## LiCdBO3 (P-1)
r2SCAN meta-GGA results
Li RMS displacement per axis at 298 K: 0.109 angstrom
Cd RMS displacement per axis at 298 K: 0.094 angstrom
B RMS displacement per axis at 298 K: 0.083 angstrom
O RMS displacement per axis at 298 K: 0.097 angstrom

## SnMnSe₄ (P2/m, No. 10)
r²SCAN+rVV10 results
mean on-site interatomic force constant (IFC) for Mn: 153 N/m
mean on-site interatomic force constant (IFC) for Sn: 149 N/m
mean on-site interatomic force constant (IFC) for Se: 103 N/m

## CaAl2Si2-type Mg₂BaAs₂
r²SCAN+rVV10 results
remark: without LO-TO splitting
highest phonon wavenumber at q = 0 (without LO–TO splitting): 276 cm^-1

## Y₂CS (R-3m, No. 166)
r2SCAN meta-GGA results
remark: without LO-TO splitting
highest phonon wavenumber at q = 0 (without LO–TO splitting): 478 cm^-1

## orthorhombic GeS (Pnma), holes
r²SCAN+SOC results
absolute Seebeck coefficient S(T = 900 K) at doping level N = 1e+18 cm⁻³: 701 μV/K
absolute Seebeck coefficient S(T = 900 K) at doping level N = 1e+19 cm⁻³: 513 μV/K
absolute Seebeck coefficient S(T = 900 K) at doping level N = 1e+20 cm⁻³: 320 μV/K
absolute Seebeck coefficient S(T = 900 K) at doping level N = 1e+21 cm⁻³: 157 μV/K

## GaSm₃O₆ (Cmc2₁, No. 36)
r2SCAN meta-GGA results
remark: without LO-TO splitting
highest phonon wavenumber at q = 0 (without LO–TO splitting): 661 cm^-1

## NdTe2 (P4/nmm)
r²SCAN+rVV10 results
volume per atom: 30.6 Å3/atom
measured: volume 29.30 Å³/atom (diffraction)

## Al₁₆Pd₇Ti₆ (Fm-3m, No. 225)
r2SCAN meta-GGA results
vibrational free energy at 50 K: 43 meV per atom
vibrational free energy at 100 K: 40 meV per atom
vibrational free energy at 200 K: 27 meV per atom
vibrational free energy at 298 K: 4 meV per atom
vibrational free energy at 600 K: -108 meV per atom
vibrational free energy at 1000 K: -314 meV per atom